Simulation summary

monoclinic FeO (space group P21/c, monoclinic) | r²SCAN+U | largest atom-resolved magnetic moment 3.30 Bohr magnetons | magnetization 0.00 T | magnetic energy difference ΔE = E_other − EFM (lowest-energy other order) -71.4 meV per magnetic atom [measured: FeO (Fm-3m): ordered moment 4.03 μB (for Fe, for the composition Fe₀.₉₉O, at 8 K, by neutron diffraction, on a powder)]
SrNiAg (space group Cmcm) | DFT-r2SCAN (remark: the magnetic order is undecided) | largest atom-resolved magnetic moment 0.43 Bohr magnetons | magnetization 0.00 T | absolute DOS spin polarization at EF 0.00 % | magnetic energy difference ΔE = E_other − EFM (lowest-energy other order) -1 meV per magnetic atom
monoclinic Ta17CrN9 (space group Cm, monoclinic) | DFT-r2SCAN | largest atom-resolved magnetic moment 2.29 Bohr magnetons | magnetic energy difference ΔE = E_other − EFM (lowest-energy other order) -53 meV per magnetic atom
AgRuO(PO4) (space group Pnna) | HSE06+D3 (remark: the magnetic order is undecided) | largest atom-resolved magnetic moment 1.13 Bohr magnetons | magnetization 0.00 T | magnetic energy difference ΔE = E_other − EFM (lowest-energy other order) -97 meV per magnetic atom
monoclinic Cr2BaTe4 (space group P21/m, monoclinic) | DFT-r2SCAN (remark: the magnetic order is undecided) | largest atom-resolved magnetic moment 3.20 Bohr magnetons | magnetization 0.30 T | magnetic energy difference ΔE = E_other − EFM (lowest-energy other order) 0.0 meV per magnetic atom
VAu2N (space group I4/mmm) | DFT-r2SCAN (remark: the magnetic order is undecided) | largest atom-resolved magnetic moment 1.04 Bohr magnetons | magnetization 0.00 T | absolute DOS spin polarization at EF 0.00 % | magnetic energy difference ΔE = E_other − EFM (lowest-energy other order) -2 meV per magnetic atom
KBaNiIrO6 (space group C2/m) | DFT-r2SCAN (remark: the magnetic order is undecided) | largest atom-resolved magnetic moment 1.70 Bohr magnetons | magnetization 0.00 T | magnetic energy difference ΔE = E_other − EFM (lowest-energy other order) -1 meV per magnetic atom
orthorhombic CuGe2O5 (space group Pmma, orthorhombic) | DFT-r2SCAN | largest atom-resolved magnetic moment 0.62 Bohr magnetons | magnetization 0.00 T | magnetic energy difference ΔE = E_other − EFM (lowest-energy other order) -21 meV per magnetic atom
trigonal WNiCu2S5 (space group P3, trigonal) | r²SCAN+rVV10 (remark: the magnetic order is undecided) | largest atom-resolved magnetic moment 0.73 Bohr magnetons | magnetization 0.04 T | absolute DOS spin polarization at EF 58 % | magnetic energy difference ΔE = E_other − EFM (lowest-energy other order) 0.0 meV per magnetic atom
monoclinic Zr2Ba5P3 (space group P21/c, monoclinic) | DFT-r2SCAN | largest atom-resolved magnetic moment 0.07 Bohr magnetons | magnetization 0.01 T | absolute DOS spin polarization at EF 14 %
Ta4V12Cr3MnB16 (space group I4/m) | DFT-r2SCAN (remark: the magnetic order is undecided) | largest atom-resolved magnetic moment 1.18 Bohr magnetons | magnetization 0.02 T | absolute DOS spin polarization at EF 12 % | magnetic energy difference ΔE = E_other − EFM (lowest-energy other order) -3 meV per magnetic atom
trigonal IrAl2O6 (space group P-31m, trigonal) | DFT-r2SCAN | largest atom-resolved magnetic moment 0.87 Bohr magnetons | magnetization 0.00 T | magnetic energy difference ΔE = E_other − EFM (lowest-energy other order) -107 meV per magnetic atom
hexagonal AlMn2Ti4C5 (space group P63/mmc, hexagonal) | DFT-r2SCAN | largest atom-resolved magnetic moment 2.13 Bohr magnetons | magnetization 0.00 T | absolute DOS spin polarization at EF 0.00 % | magnetic energy difference ΔE = E_other − EFM (lowest-energy other order) -34 meV per magnetic atom
Fe9In3O16 (space group P1) | r²SCAN+U | largest atom-resolved magnetic moment 4.01 Bohr magnetons | magnetization 0.00 T | magnetic energy difference ΔE = E_other − EFM (lowest-energy other order) -62.3 meV per magnetic atom
triclinic TiCa2Se4 (space group P1, triclinic) | DFT-r2SCAN (remark: the magnetic order is undecided) | largest atom-resolved magnetic moment 0.30 Bohr magnetons | magnetization 0.01 T | absolute DOS spin polarization at EF 5 % | magnetic energy difference ΔE = E_other − EFM (lowest-energy other order) 0.0 meV per magnetic atom
Cu2ZnMnIn2O6 (space group Pc) | r²SCAN+U | largest atom-resolved magnetic moment 4.00 Bohr magnetons | magnetization 0.00 T | magnetic energy difference ΔE = E_other − EFM (lowest-energy other order) -50 meV per magnetic atom
monoclinic GeV2Se5 (space group P21/m, monoclinic) | r²SCAN+rVV10 | largest atom-resolved magnetic moment 1.83 Bohr magnetons | magnetization 0.00 T | magnetic energy difference ΔE = E_other − EFM (lowest-energy other order) -1 meV per magnetic atom
CrVF8 (space group C2/m) | r²SCAN+U+rVV10 | largest atom-resolved magnetic moment 2.37 Bohr magnetons | magnetization 0.00 T | magnetic energy difference ΔE = E_other − EFM (lowest-energy other order) -11 meV per magnetic atom
tetragonal Fe2LaGe2 (space group I4/mmm, tetragonal) | DFT-r2SCAN | largest atom-resolved magnetic moment 2.86 Bohr magnetons | magnetization 0.69 T | absolute DOS spin polarization at EF 41 % | magnetic energy difference ΔE = E_other − EFM (lowest-energy other order) 12 meV per magnetic atom
Sc2Co2NiCuIn2 (space group P-4m2) | DFT-r2SCAN | largest atom-resolved magnetic moment 1.50 Bohr magnetons | magnetization 0.00 T | absolute DOS spin polarization at EF 0.00 % | magnetic energy difference ΔE = E_other − EFM (lowest-energy other order) -5 meV per magnetic atom
W2S5 (space group Amm2) | r²SCAN+rVV10 | largest atom-resolved magnetic moment 0.38 Bohr magnetons | magnetization 0.00 T | absolute DOS spin polarization at EF 0.00 % | magnetic energy difference ΔE = E_other − EFM (lowest-energy other order) -23 meV per magnetic atom
orthorhombic FeLiO2 (space group Fdd2, orthorhombic) | DFT-HSE06 | largest atom-resolved magnetic moment 3.71 Bohr magnetons | magnetization 0.00 T | magnetic energy difference ΔE = E_other − EFM (lowest-energy other order) -288.5 meV per magnetic atom [measured: FeLiO2 (tetragonal, I41/amd): ordered moment 4.5 μB (for Fe, 77 K)]
CuCr4VS8 (space group Pmma) | DFT-r2SCAN | largest atom-resolved magnetic moment 2.85 Bohr magnetons | magnetization 0.66 T | magnetic energy difference ΔE = E_other − EFM (lowest-energy other order) 15 meV per magnetic atom
orthorhombic Fe3MnWGe (space group Amm2, orthorhombic) | r²SCAN+rVV10 (remark: the magnetic order is undecided) | largest atom-resolved magnetic moment 3.66 Bohr magnetons | magnetization 0.00 T | absolute DOS spin polarization at EF 0.00 % | magnetic energy difference ΔE = E_other − EFM (lowest-energy other order) -3.7 meV per magnetic atom
monoclinic FeBSe3 (space group C2/m, monoclinic) | r²SCAN+rVV10 | largest atom-resolved magnetic moment 3.17 Bohr magnetons | magnetization 0.00 T | absolute DOS spin polarization at EF 0.00 % | magnetic energy difference ΔE = E_other − EFM (lowest-energy other order) -269 meV per magnetic atom
AlMo3O6 (space group P321) | DFT-r2SCAN | largest atom-resolved magnetic moment 0.38 Bohr magnetons | magnetization 0.00 T | absolute DOS spin polarization at EF 3 %
monoclinic TcCrLaSrO6 (space group P21, monoclinic) | DFT-HSE06 | largest atom-resolved magnetic moment 2.38 Bohr magnetons | magnetization 0.00 T | magnetic energy difference ΔE = E_other − EFM (lowest-energy other order) -148 meV per magnetic atom
Fe18C5 (space group P312) | DFT-r2SCAN | largest atom-resolved magnetic moment 2.62 Bohr magnetons | magnetization 2.11 T | absolute DOS spin polarization at EF 59 % | magnetic energy difference ΔE = E_other − EFM (lowest-energy other order) 46 meV per magnetic atom
orthorhombic RuNi2Mg2Li3O8 (space group Cmm2, orthorhombic) | r²SCANh | largest atom-resolved magnetic moment 1.63 Bohr magnetons | magnetization 0.00 T | magnetic energy difference ΔE = E_other − EFM (lowest-energy other order) -58 meV per magnetic atom
hexagonal IrMnB (space group P-62m, hexagonal) | DFT-r2SCAN | largest atom-resolved magnetic moment 3.45 Bohr magnetons | magnetization 0.00 T | absolute DOS spin polarization at EF 0.00 % | magnetic energy difference ΔE = E_other − EFM (lowest-energy other order) -76 meV per magnetic atom
monoclinic Fe3Sr5F19 (space group Cc, monoclinic) | r²SCAN+U (remark: the magnetic order is undecided) | largest atom-resolved magnetic moment 4.09 Bohr magnetons | magnetization 0.00 T | magnetic energy difference ΔE = E_other − EFM (lowest-energy other order) -8 meV per magnetic atom
orthorhombic WVN3 (space group P21212, orthorhombic) | DFT-r2SCAN (remark: the magnetic order is undecided) | largest atom-resolved magnetic moment 0.38 Bohr magnetons | magnetization 0.16 T | absolute DOS spin polarization at EF 43 % | magnetic energy difference ΔE = E_other − EFM (lowest-energy other order) 3.1 meV per magnetic atom